Computed values

Task: estimate the ωB97X result for CuAlCOCl4 in P-1 (+1% uniaxial strain along [100]) (remark: doubtful: the cell may not be fully relaxed).
Answer: computed energy band gap 10.8 eV

Task: estimate the rVV10 result for Ge3S4Se2 in P3m1.
Answer: elastic stiffness coefficient c33 35.31 GPa, elastic stiffness coefficient c44 8.52 GPa and Poisson's ratio (Voigt–Reuss–Hill average) 0.307

Q: What does GGA-PBEsol give for intermetallic HfZr2Zn3Al6 in C2/m?
A: The vL (polycrystal) is 6.082 km/s, the speed of sound (shear waves, polycrystal) is 3.715 km/s and the Debye temperature from elastic wave velocities is 481.2 K.

Task: estimate the BEEF-vdW result for MoPAs in Cmc2_1 (-2.25% biaxial strain in the (001) plane, other dimensions held).
Answer: density of states within about 0.2 eV of the Fermi energy 0.165 states/eV per atom, elastic strain energy 20.43 meV per atom and direction-averaged in-plane stress σip (positive for tension) -9.335 GPa

Q: What does PET-OMat-S (machine-learned potential) give for intermetallic CdAu2Al in P4/mmm?
A: The bulk modulus K is 94 GPa.

Task: estimate the r²SCAN result for MoSnS4 in I-4 (remark: doubtful: the gap is so narrow that the bands may be inverted).
Answer: hole conductivity effective mass (directional harmonic mean) 0.300 m₀

Task: estimate the TASK result for KNaLi2Se2 (potassium sodium lithium selenide) in P4mm.
Answer: median optical transition energy 8.342 eV

Task: estimate the PET-OMAD-S (machine-learned potential) result for intermetallic YRuZn in P-6m2.
Answer: atomic volume 19 Å3/atom

Task: estimate the MACE-MPA-0 (machine-learned potential) result for cubic perovskite barium metasilicate (remark: without LO-TO splitting).
Answer: ω_max(Γ) 481 cm^-1

Task: estimate the r²SCAN result for BaCuGe2 (barium copper germanide) in R-3m (on the lattice of BaPdGe2).
Answer: ρ × λ parallel to the c axis 26.62 10⁻¹⁶ Ω m²

Q: What does r2SCAN+D3(BJ) give for sulfur(VI) oxide in P2_1/c (+2% biaxial strain in the (010) plane)?
A: The elastic strain energy is 0.837 meV per atom and the direction-averaged in-plane stress σip (positive for tension) is 0.492 GPa.

Q: What does LAK give for intermetallic Co5Pd in P-3m1 (at 10 GPa)?
A: The density of states within about 0.2 eV of the Fermi energy is 0.668 states/eV per atom, the degree of spin polarisation around EF is -63.52 % and the largest local spin magnetic moment μ_spin is 1.995 Bohr magnetons.

Task: estimate the HSE result for CuCd2As2O8 in P-1.
Answer: formation enthalpy -1.3 eV per atom

Task: estimate the SCAN+rVV10 result for Fr2CuAgTiS4 in C222 (+2% uniaxial strain along [010], other dimensions held).
Answer: computed lowest direct band-gap energy E_dir 2.185 eV

Q: What does r²SCAN give for intermetallic NiPtPd8Bi2 in C2/m (at 3 GPa)?
A: The lowest optical-branch frequency at the BZ center (negative for an imaginary mode) is 70.40 cm^-1.

Task: estimate the MACE-MPA-0 (machine-learned potential) result for Cd3Al2Te6 in R3 (remark: without LO-TO splitting).
Answer: ω_max(Γ) 283 cm^-1

Q: What does r2SCAN+SOC give for intermetallic TaW3 in Immm (+2% biaxial strain in the (001) plane, other dimensions held)?
A: The density of states within about 0.2 eV of the Fermi energy is 0.338 states/eV per atom, the mean magnitude of the group velocity on the Fermi surface is 7.253 10⁵ m/s, the elastic strain energy is 25.34 meV per atom and the direction-averaged in-plane stress σip (positive for tension) is 11.79 GPa.

Q: What does GGA-PBEsol give for ScGaAl2N4 (scandium gallium aluminum nitride) in P-42m?
A: The electron effective mass is 0.31 m₀.

Task: estimate the MACE-MPA-0 (machine-learned potential) result for Hf2Nb5VS12 (hafnium niobium vanadium sulfide) in P1.
Answer: polycrystalline shear modulus in the Voigt-Reuss-Hill approximation 29.16 GPa, E_Hill 72.49 GPa, highest phonon frequency at q = 0 for the cell used in the calculation 364.4 cm^-1, Poisson's ratio (Voigt–Reuss–Hill average) 0.243, vL (polycrystal) 4.165 km/s and speed of sound (shear waves, polycrystal) 2.427 km/s

Task: estimate the r²SCAN result for intermetallic WRuPtPd in Pmmm.
Answer: atomic volume 15 Å3/atom

Q: What does r²SCAN give for GaAl5Sb6 (gallium aluminum antimonide) in C222?
A: The volumetric mass density is 4.406 g/cc, the mean nearest-neighbor separation is 2.669 Å, the cell parameter a is 6.171 Å, the lattice constant b is 18.51 Å, the unit-cell parameter c is 6.171 Å and the average Sb-site bond length (4 nearest neighbors) is 2.672 Å.

Task: estimate the BEEF-vdW result for AgAlSnTe4 (silver aluminum tin telluride) in I-4.
Answer: formation enthalpy -0.3 eV per atom

Q: What does HSE give for plumbic oxide in Pnnm (at 4.5 GPa) (remark: doubtful; without LO-TO splitting)?
A: The ω_max(Γ) is 704 cm^-1.
As measured, PbO2 (P42/mnm) at ambient pressure has a highest zone-centre phonon of 653 cm⁻¹ (Raman).

Q: What does HSE give for CuZnAlSe3 (copper zinc aluminum selenide) in Cm?
A: The electron effective mass is 0.15 m₀.

Q: What does rev-vdW-DF2 give for VNiSi (vanadium nickel silicide) in Imma?
A: The computed energy band gap is 0.0 eV.

Q: What does r²SCAN give for BaAuGe3 in I4mm?
A: The ρ × λ parallel to the c axis is 69.17 10⁻¹⁶ Ω m².

Task: estimate the r²SCAN result for dicalcium cuprate in Immm (-1% biaxial strain in the (100) plane).
Answer: cell parameter a 3.264 Å, lattice constant b 3.747 Å, unit-cell parameter c 11.98 Å, volumetric mass density 4.347 g/cc, mean nearest-neighbor separation 2.026 Å and shortest center-to-vertex distance in the Ca coordination polyhedron 2.277 Å
Experimentally, Ca2CuO3 (Immm) has a = 3.259, b = 3.779, c = 12.239 Å (diffraction, on the paper's own axes). Experimentally, unstrained Ca2CuO3 (Immm) has a density of 4.21 g/cm³ (single crystal, X-ray density).

Task: estimate the LDA result for intermetallic Au2TiAl in Fm-3m (on the lattice of Zr2TiAl).
Answer: computed energy band gap 0.0 eV

Q: What does optB88-vdW give for HfPSe in Immm?
A: The atomic volume is 19 Å3/atom.

Q: What does GGA-PBEsol give for SrCuYS3 (strontium copper yttrium sulfide) in Cmcm?
A: The lowest optical-branch frequency at the BZ center (negative for an imaginary mode) is 59.74 cm^-1, the average electronic part of the relative permittivity is 6.945 and the long-wavelength index of refraction (isotropic average) is 2.635.

Task: estimate the PET-MAD-S 1.6 (machine-learned potential) result for intermetallic BaMgAg2Al in I-4m2 (remark: without LO-TO splitting).
Answer: ω_max(Γ) 225 cm^-1

Task: estimate the PET-OMAD-S (machine-learned potential) result for MgHg3Se4 (magnesium mercury selenide) in P-43m (remark: without LO-TO splitting).
Answer: ω_max(Γ) 267 cm^-1